{"compound": "W3MoSTe7", "space_group": "Pm, #6", "system": "sheet, 1 ML", "method": "GGA-PBEsol", "remark": "doubtful", "WF [eV]": 3.61}
{"compound": "FeMn", "space_group": "P4/mmm", "system": "(101) surface, 7.9 Å film", "method": "PET-OMat-S (machine-learned potential)", "surface energy σ [J/m^2]": 2.51}
{"compound": "disilicon dinitride oxide (010)", "space_group": "Cmc21, #36", "system": "d_slab = 8.2 Å", "method": "SevenNet-l3i5 (machine-learned potential)", "surface energy σ [J/m^2]": 2.08}
{"compound": "LiSi2N3", "space_group": "Cmc21", "system": "(110) surface, 13.8 Å film", "method": "GGA-PBE", "EA [eV]": 1.84}
{"compound": "ScNbC2", "space_group": "R-3m", "system": "neutral Sc-on-Nb antisite, 28-atom cell", "method": "GGA-PBEsol", "average outward breathing displacement of the defect's nearest neighbours [Å]": 0.052, "maximum displacement of a host atom from its unrelaxed position [Å]": 0.057}
{"compound": "W3TiSi2C6", "space_group": "P31m, #157", "method": "rSCAN", "remark": "doubtful: it includes the strain energy of another functional's geometry", "alloy formation enthalpy from the P3m1 parent compounds WSiC2 and WTiC2 [meV atom⁻¹]": 217.8}
{"compound": "Ge5Si", "space_group": "P3m1, #156", "method": "HSE06 hybrid DFT", "computed minimum direct band gap [eV]": 0.810}
{"compound": "CrB-type CaSi", "space_group": "Cmcm", "measured": "formation enthalpy -99.21 kJ/mol (powder, 298 K, Knudsen effusion mass spectrometry and microbalance)", "method": "PET-MAD-S 1.6 (machine-learned potential)", "formation energy from the elements [eV/atom]": -0.61}